formula & space group & system & functional & remark & result & lab value \\
\hline
hafnium tantalum silicide (Hf$_{2}$TaSi$_{2}$) & - & thin (100)-oriented layer, film thickness ~14 Å, plane indexed on the ordered lattice, Zr replacing the outermost Hf atoms & DFT-PBEsol & - & DOS within ~0.2 eV of E$_{F}$ 0.737 states/eV per atom & - \\
InGaNAs & Cm, no. 8 & - & DFT-HSE06 & - & DOS within ~0.2 eV of E$_{F}$ 0.070 states/eV per atom & - \\
In3Ga3P2Sb4 & C222 & - & MACE-MPA-0+D3(BJ) (machine-learned potential) & - & θ$_{D}$ from the mean sound velocity 227.9 K & - \\
ordered K$_{0.5}$Li$_{0.5}$CuBr$_{2}$(001) slab & I222, no. 23 & 8.3 Å slab & DFT-PBEsol & - & electron affinity (EA) 3.05 eV & - \\
Pu-Ni-In compound Pu$_{2}$Ni$_{2}$In & P4/mbm, no. 127 & (100) slab, 3.5 Å slab & DFT-PBEsol & not the ground state & work function 2.91 eV & - \\
Mg2BiPO6 & Cmcm & S substituting for O (4-fold site), 1 in 24 & DFT-HSE06 & - & length of lattice vector a 7.910 Å; lattice parameter b 12.15 Å; length of lattice vector c 5.363 Å; average of the 4 shortest interatomic distances from the doping site 2.453 Å; change in cell volume per atom 4.086 % & - \\
Ca-Ir-Sn compound CaIrSn$_{3}$ & I4mm, no. 107 & (100) slab, 7.1 Å slab & DFT (LDA) & doubtful: the cells may differ in a second way, such as a distortion that only some of them made, so their differences needn't come from the stated change & work function 4.07 eV & - \\
barium nickel tin germanide (BaNiSnGe$_{2}$) & I4mm, no. 107 & Pt$_\text{Ni}$, 1 in every 5 substituted & DFT-PBEsol & - & DOS within ~0.4 eV of E$_{F}$ 0.377 states/eV per atom & - \\
Nb-Ru-Ni compound Nb$_{4}$Ru$_{5}$Ni & C2/m, no. 12 & (100) slab, 13.4 Å slab & SG4 & doubtful: it includes the strain energy of another functional's geometry & surface energy per unit area 3.03 J/m^2 & - \\
Ta2WRu9 & P4/mmm & neutral W-on-Ru antisite (site 1 of 4), 48-atom cell, from the pure elements & PET-MAD-S 1.6 (machine-learned potential) & - & ΔE$_{f}$ 0.41 eV & - \\
Pu-Pt compound PuPt & Cmcm, no. 63 & - & DFT-PBEsol & - & length of lattice vector a 3.835 Å; lattice parameter b 10.62 Å; length of lattice vector c 4.252 Å & - \\
copper zirconium sulfide (Cu$_{2}$ZrS$_{3}$) & - & neutral Cu$_\text{S}$ (next to 3 Cu and 1 Zr) in a sheet, calculated in a cell of 36 atoms & r²SCAN+D3(BJ) & doubtful & electron affinity (EA) 4.34 eV & - \\
Ir-Co-Ni compound IrCo$_{3}$Ni & R3m, no. 160 & (11$\bar{2}$0) slab, 3.8 Å slab & PBEsol+DMFT & - & maximum long-time d-shell magnetic moment in the paramagnetic phase 1.425 μB; largest instantaneous d-shell magnetic moment 1.823 μB; mass enhancement m*/m 3.074 & - \\
phenacite-type Ge$_{3}$N$_{4}$(10$\bar{1}$0) slab & - & 13.9 Å slab & DFT-r2SCAN & - & ionization potential (IP) 7.16 eV & - \\
Y2Ge & P31m & As substituting for Ge (site 2 of 2), 1 in 9 & r²SCAN+SOC & doubtful: it includes the strain energy of another functional's geometry & ΔE$_{sub}$ -0.99 eV & - \\
ordered Mg$_{0.4}$Zn$_{0.6}$S$_{0.8}$Te$_{0.2}$ & Cm, no. 8 & - & N12 & - & calculated maximum gap around the Fermi energy 0.406 eV; calculated gap between the highest occupied and lowest unoccupied levels 0.406 eV & - \\
lanthanum copper oxide (LaCuO$_{3}$) & Ama2, no. 40 & Ca$_\text{La}$, 1 in every 8 substituted & BEEF-vdW & - & ΔE$_{sub}$ 3.63 eV & - \\
rutile VO$_{2}$(101) slab & P4$_{2}$/mnm, no. 136 & 11.9 Å slab & DFT-PBEsol & - & surface energy per unit area 1.01 J/m^2 & - \\
BeGeN$_{2}$(110) slab & I$\bar{4}$2d, no. 122 & 8.9 Å slab & r²SCAN+SOC & - & calculated lowest direct band-gap energy E$_{dir}$ 2.535 eV & bulk BeGeN2 (Pmc21): band gap 4.9 eV (powder, diffuse reflectance) \\
ordered NbAs$_{0.125}$P$_{0.875}$ & P1, no. 1 & neutral P$_\text{Nb}$ (site 5 of 5), calculated in a cell of 32 atoms & DFT (LDA) & - & calculated gap between the highest occupied and lowest unoccupied levels 0.000 eV & - \\
Mo-Ni-Al compound Mo$_{2}$NiAl$_{9}$ & P1, no. 1 & neutral V$_\text{Al}$ (site 1 of 5), calculated in a cell of 36 atoms & MS-B86bl & - & DOS within ~0.4 eV of E$_{F}$ 0.481 states/eV per atom & - \\
ordered Cd$_{0.4}$Hg$_{0.4}$Zn$_{0.2}$S & Cm, no. 8 & - & DFT-HSE06 & - & formation energy per atom -0.60 eV per atom & - \\
sodium platinum selenide (Na$_{2}$PtSe$_{2}$) & Cmc2$_{1}$, no. 36 & - & DFT-r2SCAN & - & mean atomic volume 22.6 Å3/atom & - \\
Ir-In compound Ir$_{3}$In$_{7}$ & Im$\bar{3}$m, no. 229 & Ru$_\text{Ir}$, 1 in every 12 substituted & MACE-MPA-0 (machine-learned potential) & - & ΔE$_{sub}$ 0.60 eV & - \\
magnesium platinum gallium oxide (Mg$_{2}$PtGaO$_{6}$) & R3, no. 146 & neutral V$_\text{Mg}$ (site 1 of 2), pure-element reservoirs, 40-atom supercell & DFT-HSE06 & doubtful: it includes the strain energy of another functional's geometry & ΔE$_{f}$ 9.00 eV & - \\
Mg2LaSnGe & I4mm & (100) surface, 13.2 Å film & DFT-PBEsol & - & surface energy per unit area 1.10 J/m^2 & - \\
ordered Mg$_{0.25}$Cd$_{0.75}$S$_{0.25}$Te$_{0.75}$(11$\bar{2}$0) slab & R3m, no. 160 & 8.9 Å slab & DFT-HSE06 & - & calculated lowest direct band-gap energy E$_{dir}$ 2.446 eV & - \\
Sn3ZnO4 & Amm2 & - & r²SCAN+D3(BJ) & - & hole conductivity effective mass (directional harmonic mean) 0.744 m_e & - \\
Sc-Hf-Al compound ScHf$_{3}$Al$_{8}$ & P3m1, no. 156 & Sn$_\text{Al}$ (site 3 of 4), 1 in every 24 substituted & DFT-HSE06 & - & DOS within ~0.4 eV of E$_{F}$ 0.298 states/eV per atom & - \\
TaW2SnS8 & Imm2 & neutral Li interstitial, 24-atom cell & SOGGA11 & doubtful: the cells may differ in a second way, such as a distortion that only some of them made, so their differences needn't come from the stated change & DOS within ~0.4 eV of E$_{F}$ 0.229 states/eV per atom & - \\
Sc-Pt-Ag-In compound ScPtAgIn & - & thin (110)-oriented layer, thickness ≈ 12 Å & DFT-PBEsol & doubtful & DOS within ~0.2 eV of E$_{F}$ 0.506 states/eV per atom & - \\
Si3Ge2Sn & Pmm2 & neutral Si-on-Sn antisite (site 1 of 2), 24-atom cell & HSE12+SOC & - & calculated maximum gap around the Fermi energy 0.928 eV; calculated gap between the highest occupied and lowest unoccupied levels 0.928 eV & - \\